Benchmark for C14H8S6 (P21/c)

Volume. Calculations give 12.89 Å³/atom with PET-OMat-S+D3(BJ) (machine-learned potential), 12.93 Å³/atom with r2SCAN+D4 and 12.81 Å³/atom with r2SCAN+D3(BJ). In the lab it is 13.42 Å³/atom (298 K, diffraction).